Calculated properties

## WMoSe$_3$Te in No. 156, substitutional Sb impurity at the Te site (Sb$_{\mathrm{Te}}$), site fraction 1/4
rev-vdW-DF2 results
unit-cell edge length a: 3.352 Å
lattice constant c: 13.30 Å
mean dopant–neighbour distance over the 3 closest atoms: 2.791 Å
ΔV/V (per-atom volumes): -0.454 %

## (100)-oriented ordered W$_{0.5}$Mo$_{0.5}$ surface in No. 12, d$_{slab}$ = 13.3 Å
vdW-DF-cx results
computed bandgap: 0.00 eV

## magnesium alanate (MgAl$_2$H$_8$) in No. 164, nanosheet, N = 3 layers
HSEsol results
computed min. direct gap: 5.983 eV

## Mg3HgZn4S8 in R3m
PET-OMAD-S (machine-learned potential) results
V/N: 21.1 Å³ per atom

## Ti$_3$V$_2$Si$_3$ in No. 193
optB88-vdW results
ΔE$_f$: -0.66 eV/atom

## (010)-oriented ordered In$_{0.75}$Ga$_{0.25}$Sb surface in No. 8, d$_{slab}$ = 4.6 Å
vdW-DF-cx results
IP: 4.77 eV

## Cd$_2$ZnTe$_3$ in No. 119, substitutional Cu impurity at the Zn site (Cu$_{\mathrm{Zn}}$), site fraction 1/5
PBE0 results
remark: doubtful
net spin magnetisation per cell: 1 μB

## (110)-oriented LaAu$_2$Sn surface in No. 225, d$_{slab}$ = 10.3 Å
DFT-PBE results
computed bandgap: 0.00 eV

## (0001)-oriented D019 NbCo$_3$ surface, d$_{slab}$ = 4.1 Å
RPBE results
remark: doubtful: it includes the strain energy of another functional's geometry
γ$_{surf}$: 2.35 J m-2

## ordered Sb$_2$S$_{1.5}$Te$_{1.5}$ in No. 8, neutral interstitial H atom (H$_{\mathrm{i}}$), supercell size: 30 atoms, reference: pure elements
PBE+D3(BJ) results
ΔE$_f$: 1.22 eV

## 3R-MoSe2 in R3m, sheet, 2 layers
HSE06@PBE results
remark: doubtful: the step to a band edge, which was taken from another method's bands, may not hold here
computed bandgap: 1.67 eV
expt.: MoSe2 (R3m): optical gap 1.54 eV (nanostructure, 1 layer, photoluminescence)

## ScGa$_2$AlO$_6$ in No. 146
DFT (r2SCAN) results
ΔE$_f$: -2.79 eV/atom

## LaIrSi$_3$ in No. 107, substitutional Pd impurity at the Ir site (Pd$_{\mathrm{Ir}}$), site fraction 1/5
DFT (r2SCAN) results
substitution energy: 0.85 eV

## InGaAlSb3 in Imm2, (100) surface, 4.4 Å film
PBEsol+D3 results
conduction band minimum below the vacuum level: 3.75 eV

## ScInAlN3 in P3m1, neutral N vacancy (next to 3 In and 3 Sc), under -1.5% of biaxial strain in the (0001) plane, 24-atom cell, from the pure elements
DFT-PBE results
remark: doubtful: it includes the strain energy of another functional's geometry
ΔE$_f$: 2.35 eV

## zinc selenide (ZnSe), slab model of the (10$\bar{1}$0) surface, thickness of about 10 Å, with substitution of the outermost Se by Te
hybrid DFT (HSE06) results
computed bandgap: 2.09 eV

## ordered AlP$_{0.8}$As$_{0.2}$ in No. 160
DFT (LDA) results
unit-cell edge length a: 3.877 Å
lattice constant c: 47.48 Å

## CdZnSn$_2$O$_6$ in No. 146, neutral Sn vacancy defect (v$_{\mathrm{Sn}}$) (site 1 of 2), periodic cell with 40 atoms
DFT-PBE results
net spin magnetisation per cell: 4.001 μB
maximum site-projected spin moment: 0.431 μB

## boron phosphide (BP), slab model of the (110) surface, thickness of about 10 Å, with substitution of the outermost P by As
HSE06@PBE results
computed min. direct gap: 2.497 eV

## (101)-oriented NaBi surface in No. 123, d$_{slab}$ = 11.3 Å
DFT-PBE results
mean distance to the closest neighbouring atom: 3.295 Å
film thickness t from the outermost nuclear positions: 8.549 Å
smallest interatomic separation: 3.173 Å

## C15 ZrMo$_2$ in No. 227
vdW-DF-cx results
average DOS within approximately ±0.4 eV of the Fermi level: 0.646 states/eV per atom

## W4S7Te in Cm
PBE+D3(BJ) results
computed bandgap: 0.91 eV

## Cs$_2$RbI$_3$ in No. 139, neutral Rb-on-Cs antisite (Rb$_{\mathrm{Cs}}$), supercell size: 30 atoms, reference: pure elements
MACE-MPA-0 (machine-learned potential) results
ΔE$_f$: 0.09 eV

## (11$\bar{2}$0)-oriented Ti$_4$CrFe$_2$Ni surface in No. 160, d$_{slab}$ = 10.6 Å
r2SCAN+rVV10 results
remark: doubtful: it includes the strain energy of another functional's geometry
γ$_{surf}$: 2.92 J m-2